Calculated properties

As measured, PtS2 (P-3m1) has an optical gap of 1.6 eV (nanostructure, 1 layer). HSEsol predicts that a sheet of PtS2 (P-3m1) (2 layers) has a computed band gap of 1.36 eV. DFT-PBE gives a (101̄0) slab of LiZrTa (P6₃/mmc, No. 194) (4.1 Å slab) an electronic DOS in a window of about ±0.2 eV centered on the Fermi energy of 1.231 states/eV per atom. DFT (r2SCAN) gives a (110) film of GaSb (about 9 Å thick) an EA of 3.92 eV. PET-MAD-S 1.6 (machine-learned potential) gives a (1 0 0) slab of D022 TaAl₃ (15.3 Å slab) a surface energy of 2.19 J/m2. PBE+D3(BJ) predicts that a freestanding sheet of 1T'-MoTe₂ (N = 2 layers) has a cleavage energy of 0.61 J/m2. DFT (LDA) predicts that the (111) surface of NiSi2 (Fm-3m) (15.6 Å film) has a surface energy of 1.28 J/m2. DFT-PBEsol predicts that a neutral Sb vacancy in Al2AsSb (P3m1) (36-atom cell, from the pure elements) has a formation energy of 2.75 eV. DFT (r2SCAN) gives a (0 1 0) slab of MnFe₂Co₂ (Imm2, No. 44) (6.9 Å slab) an electronic DOS in a window of about ±0.2 eV centered on the Fermi energy of 0.802 states/eV per atom, a spin polarization near the Fermi level of -58.09 % and a maximum site-projected spin moment of 3.678 Bohr magnetons. DFT-PBEsol predicts that SrCaF₄ (P4/mmm, No. 123) has an a-axis length of 3.946 angstrom and a unit cell dimension c of 5.617 angstrom. DFT-PBE predicts that In₃Ga₂As₅ (I4̄m2, No. 119) has a V/N of 27.2 Å³/atom. PBE+D3 predicts that AgCuCl₂ (P3m1, No. 156) has a mh* (harmonic average over directions) of 0.832 m_e. HSE06@PBE gives a (0 1 0) slab of CsCNO (Pnma, No. 62) (9.6 Å slab) a computed min. direct gap of 5.682 eV. WC predicts that a (101̄0) slab of omega-Ti (6.6 Å slab) has an electronic DOS in a window of about ±0.2 eV centered on the Fermi energy of 1.817 states/eV per atom. DFT-PBE predicts that InLiO (P4/mmm) has a formation energy from the elements of -1.15 eV/atom. In the lab, GaP (wurtzite, P63mc) shows a band gap of 2.13 eV (nanostructure, 4 K). optB88-vdW gives a (112̄0) slab of wurtzite GaP (P6₃mc, No. 186) (3.8 Å slab) a computed band gap of 1.94 eV. PET-OMat-S+D3(BJ) (machine-learned potential) predicts that PbZnTe₂ (P6₃mc, No. 186) has a bulk modulus B0 of 24 GPa.